Calculated properties

Within LDA, MnFe2Si (Fm-3m) is found to have a volume of 10.3 Å³ per atom. In experiments on it, the volume is 10.92 Å³/atom (diffraction).
Within PBEsol+DMFT, BaRu$_{2}$Sb$_{2}$ (I4/mmm) is found to have a largest lasting moment of a d shell in the paramagnet of 0.051 μB, a largest instantaneous moment of a d shell of 1.446 μB and a mass enhancement of the quasiparticles of 1.120.
Within PET-OMat-S (machine-learned potential), Mg$_{3}$InTe$_{4}$ (Cmmm) is found to have a formation energy of -0.66 eV per atom.
Within r2SCAN+SOC, Mo$_{4}$AuGeC$_{2}$ (P$\bar{6}$m2) (uniaxial strain ∥ [11$\bar{2}$0]: -0.8%) is found to have a density of states within about 0.2 eV of the Fermi level of 0.541 states/eV per atom.
Co$_{4}$NiCu$_{5}$ (P3m1) was studied in HSE06, where its magnetic moment equals 0.82 μB per atom.
Within r2SCAN, SrVMnP$_{2}$ (I$\bar{4}$m2) (remark: doubtful) is found to have a volume of 19.3 Å³ per atom.
Within LDA, SrHfP$_{2}$O$_{8}$ (P$\bar{3}$) is found to have a hole mass (harmonic mean over directions) of 2.128 m_e.
Within PBEsol, Co$_{2}$Ag$_{2}$Cu$_{3}$ (I4mm) is found to have a volume of 12.7 Å³ per atom.
Within r2SCAN, CoCu$_{2}$Al$_{3}$ (P4/mmm) is found to have a volume of 12.4 Å³ per atom.
Ba2SiO4 (P21/m) (-2.4% biaxial strain in the (100) plane) was studied in HSE06, where its volume equals 17.6 Å³ per atom. Experimentally, unstrained Ba2SiO4 (Pnma) has a volume of 15.84 Å³/atom (diffraction).
Within PET-MAD-S 1.6 (machine-learned potential), TiPtS$_{4}$ (I4$_{1}$md) is found to have a volume of 19.0 Å³ per atom.
Within MACE-MPA-0 (machine-learned potential), ordered Sc$_{0.4}$In$_{0.4}$Al$_{0.2}$N (R3m) (ordered R3m structure with 12% unlike-atom pairs) is found to have a transverse speed of sound in a polycrystal of 4.218 km/s and an elastic Debye temperature of 619.6 K.
CoTe$_{5}$ (Cmmm) was studied in r2SCAN, where its volume equals 29.8 Å³ per atom.
CoB (I4$_{1}$/amd) ((001) biaxial strain, ε = +0.5%) was studied in PBEsol, where its volume equals 7.6 Å³ per atom. Measurements on unstrained CoB (Pnma) find a volume of 7.86 Å³/atom (diffraction).
Within PBEsol, EuLiTeF (P4/nmm) is found to have a volume of 20.7 Å³ per atom.
V$_{4}$ZnAlC$_{2}$ (P$\bar{6}$m2) (uniaxial strain ∥ [1$\bar{1}$00]: +2%) was studied in CHGNet 0.3.0 (machine-learned potential), where its energy relative to the unstrained cell equals 1.943 meV/atom and its uniaxial stress, positive in tension equals 2.404 GPa.
Within HSE06, Ti3Co2RuSi3 (Amm2) (remark: doubtful: the average over energy may be far from the value at the Fermi level itself, and can even change the other way) is found to have a density of states within about 0.2 eV of the Fermi level of 0.336 states/eV per atom.
Cs$_{2}$PuO$_{2}$Br$_{4}$ (C2/m) was studied in PBEsol, where its mean distance from the Br site to its first shell of neighbours equals 2.780 Å.
Within PBEsol, Pt$_{3}$AuSn$_{8}$ (R$\bar{3}$) (at 6 GPa) is found to have a density of states within about 0.4 eV of the Fermi level of 0.478 states/eV per atom.
HfSi (Fm-3m) was studied in PBEsol, where its density of states within about 0.2 eV of the Fermi level equals 0.278 states/eV per atom, its mean Fermi velocity equals 4.311 10⁵ m/s, its shear modulus (Hill average) equals 46.44 GPa, its Young's modulus (Hill average) equals 124.3 GPa, its energy relative to the Pnma structure equals 299.2 meV/atom and its Poisson's ratio (Hill average) equals 0.338.
Within PET-OMAD-S (machine-learned potential), Hf$_{3}$Cu$_{4}$SiGe (P$\bar{6}$) is found to have a formation energy of -0.51 eV per atom.
Ta$_{4}$Fe$_{2}$NiPtSn$_{4}$ (I$\bar{4}$) was studied in AM05, where its electron effective mass equals 0.78 electron masses.
TaCu (Cmcm) was studied in HSE03, where its transverse speed of sound in a polycrystal equals 1.890 km/s and its elastic Debye temperature equals 257.0 K.
LaFeO$_{3}$ (Pm$\bar{3}$m) (at the lattice parameters of LaAlO$_{3}$) was studied in r2SCAN, where its calculated band gap equals 0.00 eV.
Within r2SCAN, PtCo$_{2}$CuRuAl$_{5}$ (Cm) (uniaxial strain ∥ [010]: -3%) is found to have a volume of 13.7 Å³ per atom.
C$_{8}$H$_{10}$N$_{2}$ (P2$_{1}$/c) (at 2 GPa) was studied in non-SCC DFTB+LJ (tight binding) (remark: doubtful), where its electron effective mass equals 9.32 electron masses.
Within CHGNet 0.3.0 (machine-learned potential), Y$_{5}$LiIn$_{4}$ (P4/mmm) (at 3 GPa) (remark: doubtful: it relaxed to a cell whose proportions differ from the given one's by over 8%) is found to have a volume of 25.1 Å³ per atom.
Within MACE-MPA-0 (machine-learned potential), Ti2Co3Al (Cmmm) is found to have a volume of 12.7 Å³ per atom.
NbPd$_{6}$Cu (Amm2) was studied in PBEsol, where its formation energy equals -0.31 eV per atom.
Within PET-OMat-S (machine-learned potential), WNb$_{5}$Al$_{2}$ (P$\bar{4}$m2) is found to have a bulk modulus of 160 GPa.
Within HSE06, InVO$_{4}$-V is found to have a calculated band gap of 3.03 eV.
Within r2SCAN, MoCu$_{3}$S$_{4}$ (P$\bar{4}$3m) is found to have a magnetic moment of 0.12 μB per atom.